With PBE, we obtain for a slab cut parallel to the (110) plane of Au-Cu compound AuCu (approximately 10 Å thick, with Zn on the outermost Au sites) a vacuum work function of 4.28 eV.
Calculations on Si-site Ga (3-fold site) in hexagonal Si₂CGe in P6₃mc, #186 (x_Ga = 25%) with PBEsol yield a near-Fermi-level density of states (DOS, window half-width ≈ 0.4 eV) of 0.161 states/eV per atom.
Calculations on the (001) surface of ZnWO4 in P2/c (5.0 Å film) with PBE yield a surface energy γ of 0.45 J/m².
With LDA, we obtain for the (112̄0) facet of rhombohedral PbSnSSe in R3m, #160 (4.2 Å thick film) an IP of 4.78 eV.
Calculations on trigonal gallium aluminum nitride (GaAl₅N₆) in P31m, #157 with PBEsol yield a V/N of 10.6 Å3/atom.
Calculations on W3VS8 in Pmm2 with GFN1-xTB (tight binding) yield a near-Fermi-level density of states (DOS, window half-width ≈ 0.4 eV) of 0.383 states/eV per atom.
Calculations on the (11-20) surface of VSe in P63/mmc (7.3 Å film) with PBE (remark: not the ground state) yield a near-Fermi-level density of states (DOS, window half-width ≈ 0.4 eV) of 0.910 states/eV per atom, a spin polarization ratio near the Fermi energy of 55.62 % and a maximum spin magnetic moment on a single atom of 3.008 Bohr magnetons.
With PBEsol, we obtain for orthorhombic KLaC₂O₆ in Pmn2₁, #31 a ΔEf of -2.24 eV per atom.
When Fe2B (I4/mcm) is measured, the volume is 9.24 Å³/atom (diffraction). Calculations on tetragonal diiron boride in I4/mcm, #140 with LDA yield a V/N of 8.2 Å3/atom.
Experiment gives AgBr (Fm-3m) an ionisation energy of 6 eV (photoemission threshold). Calculations on the (001) facet of rock-salt silver bromide (14.6 Å thick film) with HSE06@PBE yield an IP of 6.41 eV.
With HSE06+D3(BJ), we obtain for the (112̄0) facet of trigonal gallium aluminum phosphide (GaAlP₂) in P3m1, #156 (3.8 Å thick film) a CBM depth below vacuum of 3.54 eV.
Calculations on the (110) facet of cubic Ni-Ga-Al compound Ni₂GaAl in Fm3̄m, #225 (4.1 Å thick film) with WC (remark: doubtful: it includes the strain energy of another functional's geometry) yield a surface energy γ of 1.74 J/m².